Computed values

* TaW2SnSe3S5 (space group No. 156), (0001)-plane biaxial strain: +1.6%: PBE+D3(BJ) unit-cell parameter a 3.368 Å, shortest W nearest-neighbour distance 2.446 Å, longest W–neighbour distance in the first coordination sphere 2.561 Å
* As3Sb (space group No. 6), external pressure of 1 GPa: GGA-PBEsol unit-cell parameter a 4.114 Å, lattice parameter b 3.905 Å, unit-cell edge length c 5.699 Å, density 6.301 g/cc, mean NN distance 2.574 Å, shortest As nearest-neighbour distance 2.515 Å
* KNaCoO2 (space group No. 66): PBE+U unit-cell parameter a 9.339 Å, lattice parameter b 9.802 Å, unit-cell edge length c 6.718 Å
* LiPt2Sn (space group P63/mmc): r²SCAN unit-cell parameter a 4.465 Å, unit-cell edge length c 8.169 Å, density 12.14 g/cc, mean NN distance 2.685 Å, shortest Li nearest-neighbour distance 2.732 Å, longest Li–neighbour distance in the first coordination sphere 3.289 Å
* FeMn2F10 (space group No. 7): PBE+U unit-cell parameter a 5.249 Å, lattice parameter b 9.742 Å, unit-cell edge length c 7.367 Å, ∠(a, c) of the conventional cell 106.5 degrees
* Cr3Ru3P2 (space group No. 6), (010)-plane biaxial strain: -1%: GGA-PBEsol unit-cell parameter a 4.792 Å, lattice parameter b 2.844 Å, unit-cell edge length c 7.215 Å, density 8.801 g/cc, mean NN distance 2.317 Å, shortest Cr nearest-neighbour distance 2.249 Å
* WMoN2 (space group No. 164), (0001)-plane biaxial strain: -1%: GGA-PBEsol unit-cell parameter a 2.803 Å, unit-cell edge length c 5.733 Å, density 13.10 g/cc, mean NN distance 2.160 Å, shortest N nearest-neighbour distance 2.159 Å, longest N–neighbour distance in the first coordination sphere 2.165 Å
* HfTi3VN5 (space group No. 8), (100)-plane biaxial strain: -1%: r²SCAN unit-cell parameter a 10.05 Å, lattice parameter b 3.006 Å, unit-cell edge length c 7.360 Å, density 7.575 g/cc, mean NN distance 2.071 Å, shortest Hf nearest-neighbour distance 2.134 Å
* La3NbO7 (space group Cmcm), -2.4% biaxial strain in the (001) plane: r²SCAN unit-cell parameter a 10.91 Å, lattice parameter b 7.375 Å, unit-cell edge length c 7.914 Å, density 6.481 g/cc, mean NN distance 2.138 Å, shortest Nb nearest-neighbour distance 1.973 Å; vs experiment: La3NbO7 (Cmcm): a = 11.176, b = 7.639, c = 7.761 Å (polycrystal, X-ray diffraction, on the paper's own axes)
* Hf3Si3N8 (space group No. 174): GGA-PBE (remark: doubtful) unit-cell parameter a 8.388 Å, average distance from the Hf site to its 4 nearest neighbors 2.036 Å
* CsCl-type MgPd (space group No. 221): GGA-PBE unit-cell parameter a 3.188 Å, density 6.700 g/cc, mean NN distance 2.761 Å; vs experiment: a = 3.16 Å (diffraction)
* HgSn2ZnO4 (space group No. 129): rVV10 unit-cell parameter a 3.924 Å, unit-cell edge length c 17.18 Å, density 7.125 g/cc, mean NN distance 2.169 Å